First-principles data

compound & space group & system & functional & remark & calculated E$_{gap}$ [eV] & observed \\
\hline
LiGaTeCl2 & Pmn21 & - & r2SCAN+rVV10 & - & 2.70 & - \\
tolovkite (IrSbS) & #198 & - & HSE06 & - & 2.20 & - \\
cubic LiCuSn intermetallic & #216 & - & PBEsol & - & 0.00 & - \\
orthorhombic antimony sulfochloride (SbSCl) & #62 & - & HSE06+D3 & - & 2.21 & - \\
monoclinic Cd$_{5}$Te$_{4}$Cl$_{2}$ & #5 & - & G0W0 with spin-orbit coupling & - & 1.77 & - \\
Br6Cu3Ho & R3 & - & HSE06 & 4f levels left out & 3.96 & - \\
monoclinic Ge$_{2}$P$_{2}$S$_{6}$ & #12 & - & r2SCAN+rVV10 & - & 1.22 & - \\
tetragonal zirconium germanide Zr$_{3}$Ge$_{2}$ & #127 & - & r2SCAN & - & 0.00 & - \\
monoclinic AgSbP$_{2}$Se$_{6}$ & #4 & - & G0W0 with spin-orbit coupling & - & 1.79 & - \\
monoclinic BiSbS$_{3}$ & #11 & - & HSE06 & - & 1.27 & - \\
trigonal Zr$_{3}$RbC$_{2}$O$_{2}$ & #156 & - & r2SCAN & - & 0.00 & - \\
monoclinic KGeBr$_{2}$F & #11 & - & HSE06 & - & 4.29 & - \\
hexagonal hafnium tantalum nitride HfTaN$_{2}$ & #194 & - & r2SCAN & - & 0.00 & - \\
KCrThS4 & I4mm & - & HSE06 & - & 1.62 & - \\
orthorhombic vanadium iridium boride V$_{2}$IrB$_{2}$ & #65 & - & r2SCAN & - & 0.00 & - \\
BiClF2 & P-3m1 & - & r2SCAN+rVV10 & - & 3.14 & - \\
Cs2GeF6 & P-3m1 & - & HSE06 & - & 8.69 & - \\
monoclinic disodium trititanate (Na$_{2}$Ti$_{3}$O$_{7}$) & #11 & - & HSE06 & - & 4.84 & optical gap = 3.7 eV (pristine, undoped, UV-vis diffuse reflectance) \\
monoclinic NbTiSbO$_{6}$ & #9 & - & HSE06 & - & 3.47 & - \\
hexagonal gallium rhodium oxide GaRhO$_{3}$ & #194 & - & DD-r2SCANH with spin-orbit coupling & - & 3.57 & - \\
cubic B$_{3}$AsSe$_{6}$ & #205 & - & HSE06 & - & 3.22 & - \\
tetragonal actinium bismuth telluride AcBiTe & #129 & - & rev-vdW-DF2 & - & 0.00 & - \\
tetragonal lithium strontium hafnium fluoride Li$_{2}$SrHfF$_{8}$ & #82 & - & r2SCAN & - & 7.81 & - \\
TlNdO2 & Fd-3m & - & r2SCAN+rVV10 & 4f levels left out & 1.90 & - \\
pyrochlore cadmium niobate & - & - & HSE06 & - & 3.55 & - \\
rhombohedral ZnLuPO & #166 & - & HSE06 & - & 1.77 & - \\
rhombohedral Li$_{6}$BAs$_{3}$ & #167 & - & G0W0 with spin-orbit coupling & - & 1.53 & - \\
cubic perovskite sodium metatantalate & - & - & HSE06 & - & 3.72 & NaTaO3 (perovskite, Pnma): band gap = 4.0 eV (powder, diffuse reflectance) \\
orthorhombic LaNaSiO$_{4}$ & #62 & start: r²SCAN & GW (G0W0@r2SCAN) & - & 7.01 & - \\
antifluorite dirubidium selenide & #225 & - & HSE06 & - & 2.72 & - \\
Cu4TiTe4 & P-43m & - & DD-r2SCANH with spin-orbit coupling & - & 1.51 & - \\
tetragonal lithium aluminum tin telluride LiAlSnTe$_{4}$ & #82 & - & HSE06 & - & 1.32 & - \\